1. BaTeO4 (space group P21/c), S substituting for O (site 2 of 4), 1 in 32: DFT-HSE06 calculated widest gap near the Fermi level 3.999 eV, calculated gap between filled and empty levels 3.999 eV
2. InGaN2 (space group P-4m2): DFT-PBEsol calculated widest gap near the Fermi level 0.281 eV, calculated gap between filled and empty levels 0.281 eV; vs measured: In0.5Ga0.5N (alloy, wurtzite, P63mc): band gap 1.75 eV (film, 295 K, optical absorption)
3. Cu2 Li2 O6 Te1 (space group C2/m, #12): DFT-HSE06 calculated widest gap near the Fermi level 3.877 eV, calculated gap between filled and empty levels 3.877 eV, largest spin moment on one atom 0.738 μB
4. MgCd2Zn3Se6 (space group Cm), Cl substituting for Se (next to 3 Cd and 1 Zn), 16.7% Cl: DFT (LDA) calculated widest gap near the Fermi level 0.447 eV, calculated gap between filled and empty levels 0.000 eV
5. ordered PtS$_{0.5}$Se$_{1.5}$, Te dopant on a Se site (site 2 of 2) in a sheet, substitution level 1/12: GFN1-xTB (tight binding) calculated widest gap near the Fermi level 0.996 eV, calculated gap between filled and empty levels 0.996 eV
6. ordered In$_{0.25}$Al$_{0.75}$N (space group Pm, #6), neutral N vacancy (site 3 of 8), 32-site supercell: DFT-HSE06 calculated widest gap near the Fermi level 2.334 eV, calculated gap between filled and empty levels 0.503 eV, net spin moment of the cell 1 μB, largest spin moment on one atom 0.084 μB
7. In2Ga3PSb4 (space group Cm), neutral Ga vacancy (next to 3 P and 1 Sb), 30-atom cell: DFT-r2SCAN calculated widest gap near the Fermi level 0.446 eV, calculated gap between filled and empty levels 0.000 eV
8. Ge1 Si2 (space group P2/m, #10), B dopant on a Si site (next to 4 Si), 12.5% B doping: DFT-HSE06 calculated widest gap near the Fermi level 0.345 eV, calculated gap between filled and empty levels 0.000 eV